Cd2ZnSe3 (#119) by Stillinger-Weber (force field) → shear modulus (Hill average) 29.92 GPa, Young's modulus (Hill average) 76.48 GPa, elastic constant C11 106.3 GPa, elastic constant C12 29.70 GPa, elastic constant C13 39.42 GPa, elastic constant C33 87.50 GPa
K2AgCoF6 (#225) by PET-OMat-S (machine-learned potential) → bulk modulus 50 GPa
Cd (I4/mmm) by DFT (PBEsol) → volume 21.4 Å³/atom; vs measured: Cd (P63/mmc): volume = 21.59 Å³/atom (diffraction)
lithium manganese arsenate (#82) by DFT (PBE) → volume 14.1 Å³/atom
Zr3Pt (#194) by r2SCAN meta-GGA → volume 20.3 Å³/atom
TiMo (#221) by LAK → formation energy 0.04 eV/atom
ordered PbS0.2Se0.8 (#139), -0.75% biaxial strain in the (110) plane by DFT (PBEsol) → volume 27.5 Å³/atom
Zr2Nb3C2N3 (#107) by r2SCAN meta-GGA → density of states within about 0.2 eV of the Fermi level 0.348 states/eV per atom
SrAl4O7 (C2/c), -1.2% uniaxial strain along [100] by rigid-ion Morse (force field) → energy relative to the unstrained cell 0.610 meV/atom, uniaxial stress, positive in tension -1.353 GPa
NiSc (#221), -3% biaxial strain in the (001) plane by r2SCAN meta-GGA → mean Fermi velocity 6.352 10⁵ m/s, mean in-plane stress, positive in tension -6.260 GPa
B2NAs (P-4m2) by rSCAN → volume 9.5 Å³/atom
bulk Janus 3R-MoSSe, +2% uniaxial strain along [11-20] by GFN1-xTB (tight binding) (remark: doubtful) → mean electron effective mass 0.89 m_e
tetradymite-type Sb2SeTe2 by PBE+D3(BJ) → volume 29.7 Å³/atom; vs measured: volume = 30.32 Å³/atom (302 K, diffraction)
Lu2Mn17C3 (R-3m) by DFT (PBE) → net magnetic moment 0.18 μB/atom
ordered BeIr2Ga0.5Al0.5 (#166), +0.8% biaxial strain in the (0001) plane by LAK → density of states within about 0.2 eV of the Fermi level 0.221 states/eV per atom
Pt2Ni2GeSi3 (Pm) by WC → formation energy -0.54 eV/atom
aluminium oxide (#148), -1% uniaxial strain along [0001] by PBE+D3(BJ) (remark: doubtful) → hole mass (harmonic mean over directions) 1.596 m_e
SrTiO3 (Amm2) by DFT (PBE) → density 4.965 g/cm³, mean distance to the nearest neighbour 2.057 Å, lattice constant a 3.923 Å, lattice constant b 5.582 Å, lattice constant c 5.603 Å, mean distance from the Sr site to its 5 nearest neighbours 2.716 Å; vs measured: SrTiO3 (Pm-3m): density = 5.04 g/cm³
molybdic oxide, two-dimensional crystal, -2% biaxial strain in its plane by DFT (PBEsol) → calculated smallest direct gap 2.223 eV
zinc-blende InP (F-43m) by DFT (PBEsol) → lattice constant a 5.881 Å, density 4.760 g/cm³, mean distance to the nearest neighbour 2.547 Å, shortest distance from P to its first shell of neighbours 2.547 Å, longest distance from P to its first shell of neighbours 2.547 Å; vs measured: a = 5.869 Å (cubic), density = 4810 kg/m³, or 4.81 g/cm³ (zincblende, 298 K)
SnPbSTe (#160) by DFT (PBE) → hole mass (harmonic mean over directions) 0.540 m_e
KLiZrN2 (#115) by PET-OMat-S (machine-learned potential) → formation energy -0.92 eV/atom
GdGa (#63) by DFT (PBEsol) → lattice constant a 4.258 Å, lattice constant b 10.90 Å, lattice constant c 4.085 Å, density 7.951 g/cm³, mean distance to the nearest neighbour 2.814 Å, shortest distance from Gd to its first shell of neighbours 3.046 Å; vs measured: a = 4.339, b = 11.01, c = 4.106 Å (on the paper's own axes)
KLaZr2O6 (P4/mmm), at 5 GPa by DFT (PBEsol) → change in volume -2.790 %